Simulation summary

ordered WSe₁.₅Te₀.₅, sheet | PBEsol | calculated band gap: 1.40 eV
ordered W₀.₅Mo₀.₅S₂ in P6̄m2 | GFN1-xTB (tight binding) (remark: doubtful: it relaxed to a cell whose proportions differ from the given one's by over 8%; without LO-TO splitting) | ω_max(Γ): 445 cm^-1
intermetallic Co₃Cu₅ in P2/m | SevenNet-0 (machine-learned potential) | modulus of rigidity (Hill average): 46.40 GPa | modulus of elasticity (Hill average): 127.2 GPa | Poisson's ratio from the Hill-averaged bulk and shear moduli: 0.370 | polycrystalline P-wave velocity: 5.028 km/s | polycrystalline shear wave velocity: 2.281 km/s | θD from elastic constants: 339.1 K
α-quartz germanium dioxide | PBE | ρ: 4.021 g cm⁻³ | cell length a: 5.086 Å | c-axis lattice parameter: 5.787 Å [measured: density = 4.23 g/cm³ (trigonal, C8 type), a = 4.98 Å (quartz)]
β-gallium selenide in P6₃/mmc, biaxially strained by +2.4% in the (0001) plane, cell otherwise fixed | HSE06@PBE | calculated smallest direct gap: 1.092 eV [measured: unstrained GaSe (P63/mmc): smallest direct gap = 1.97 eV (powder, diffuse reflectance)]
hcp aluminum | PET-OMAD-S (machine-learned potential) | bulk modulus K: 78 GPa [measured: Al (Fm-3m): bulk modulus = 75 GPa (adiabatic)]
intermetallic EuCrAl₃ in P6₃/mmc | PBE+U | ΔHf: -0.06 eV/atom
NbP (niobium phosphide) in P6̄m2 | PET-MAD-S 1.6 (machine-learned potential) | atomic volume: 16.0 Å³ per atom
wurtzite MgSe in P63mc | PBEsol | ΔHf: -1.22 eV/atom [measured: MgSe (NaCl type (B1), Fm-3m): formation enthalpy = -272 kJ/mol (298 K)]
BaPbTi₂O₆ (barium lead titanium oxide) in I4mm, -1% (110) biaxial strain | PBE | lowest zone-center optical phonon frequency (negative if imaginary): 83.54 cm^-1 | average ε∞: 5.798 | zero-frequency electronic refractive index (directional average): 2.408
ordered AlP₀.₅Sb₀.₅ in R3m, pressurized to 2 GPa | PBE | elastic stiffness coefficient c33: 137.5 GPa | elastic stiffness coefficient c44: 32.13 GPa
intermetallic PdNi₃Ag₂Sn₂ in Pm, +0.75% (010) biaxial strain | PBE | atomic volume: 15.7 Å³ per atom
Mn3Al in I4/mmm, -1% biaxial strain in the (001) plane | PBEsol | density of states N(E) averaged over approximately EF ± 0.2 eV: 0.963 states/eV per atom | average Fermi velocity: 2.598 10⁵ m/s | spin polarisation of the electronic states near the Fermi level: -46.83 % | largest local spin magnetic moment μ_spin: 2.406 μB | strain energy per atom: 0.931 meV per atom | avg. in-plane stress (+ = tension): -1.252 GPa
cinnabar-type mercury selenide, +2.25% (0001) biaxial strain | PBE+D3(BJ) (remark: without LO-TO splitting) | ω_max(Γ): 212 cm^-1 [measured: unstrained HgSe (F-43m): highest zone-centre phonon = 132 cm⁻¹ (far-infrared reflectivity)]
Sc₂InN₃ (scandium indium nitride) in C2/m, +0.8% (001) biaxial strain | PBE | atomic volume: 12.1 Å³ per atom
In₂NP in P6̄m2 | rVV10 | ΔHf: 0.68 eV/atom
HfTi3O8 in Cmmm | HSEsol | calculated smallest direct gap: 3.567 eV
full-Heusler GaMnCo₂, -1.5% [110] uniaxial strain | MACE-MPA-0 (machine-learned potential) | atomic volume: 11.8 Å³ per atom
Ti₃NbN₄ (titanium niobium nitride) in R3̄m | PET-OMat-S (machine-learned potential) | elastic stiffness coefficient c44: 169.8 GPa | Poisson's ratio from the Hill-averaged bulk and shear moduli: 0.284 | polycrystalline P-wave velocity: 8.657 km/s | polycrystalline shear wave velocity: 4.752 km/s | θD from elastic constants: 732.9 K
trigonal Te in P3121, -1% biaxial strain in the (0001) plane | PBE+D3(BJ) | atomic volume: 31.4 Å³ per atom [measured: unstrained Te (P3121): volume = 34.00 Å³/atom (diffraction)]
intermetallic Ga₃Li in Pm3̄m, -1.6% (111) biaxial strain | LDA | density of states N(E) averaged over approximately EF ± 0.2 eV: 0.324 states/eV per atom | strain energy per atom: 1.980 meV per atom | avg. in-plane stress (+ = tension): -1.516 GPa
BiTaO4 in I41/a | PW91 | relative energy E_rel (reference: Cmmm structure): -143.6 meV per atom
MnAl2TiO6 in R3 | PET-OMat-S (machine-learned potential) | bulk modulus K: 184 GPa
K₅AgSe₃ (potassium silver selenide) in P6̄2m, same cell size and shape as Rb₅AgSe₃ | PBE | calculated band gap: 0.88 eV